DFT results

Task: estimate the r²SCAN result for chalcopyrite CuTlTe2.
Answer: N(E) within ~0.2 eV of E_F 0.078 states/eV per atom

Q: What does PW91 give for D022 vanadium trialuminide (I4/mmm) (+3% biaxial strain in the (001) plane) (remark: doubtful)?
A: The N(E) within ~0.2 eV of E_F is 0.231 states/eV per atom.

Task: estimate the PBEsol result for rock-salt hafnium mononitride (+3% uniaxial strain along [001], other dimensions held).
Answer: N(E) within ~0.2 eV of E_F 0.313 states/eV per atom, average Fermi velocity 10.53 10⁵ m/s, directionally averaged bare plasma frequency 9.101 eV, Drude ħω_p (ab-plane component) 9.211 eV, Drude ħω_p (c-axis component) 8.878 eV and (ρλ)_avg over directions 6.656 10⁻¹⁶ Ω m²
Experiment gives HfN (Fm-3m) a plasma energy of 8.01 eV (film, 295 K, Drude-Lorentz fit to published optical spectra) and a plasma energy of 7.3 eV (film, 295 K, Drude-Lorentz fit to published optical spectra).

Q: What does vdW-DF2 give for hexagonal NiSe (P63/mmc)?
A: The N(E) within ~0.2 eV of E_F is 0.784 states/eV per atom and the average Fermi velocity is 3.278 10⁵ m/s.

Q: What does PBEsol give for NaTl-type lithium aluminide (-1% uniaxial strain along [110])?
A: The N(E) within ~0.2 eV of E_F is 0.179 states/eV per atom, the average Fermi velocity is 5.525 10⁵ m/s, the directionally averaged bare plasma frequency is 3.044 eV, the (ρλ)_avg over directions is 31.53 10⁻¹⁶ Ω m², the E(ε) − E(0) is 0.335 meV atom⁻¹ and the uniaxial stress σ (positive in tension) is -0.805 GPa.

Task: estimate the r²SCAN result for CaIr2 (Fd-3m) (on the lattice of SrIr2).
Answer: N(E) within ~0.2 eV of E_F 0.962 states/eV per atom, directionally averaged bare plasma frequency 3.488 eV and (ρλ)_avg over directions 12.74 10⁻¹⁶ Ω m²

Task: estimate the PBE result for IrAl2 (P4/mmm).
Answer: N(E) within ~0.2 eV of E_F 0.319 states/eV per atom and average Fermi velocity 8.540 10⁵ m/s

Q: What does PBE+SOC give for CaNi2Si2 (I4/mmm)?
A: The N(E) within ~0.2 eV of E_F is 0.583 states/eV per atom.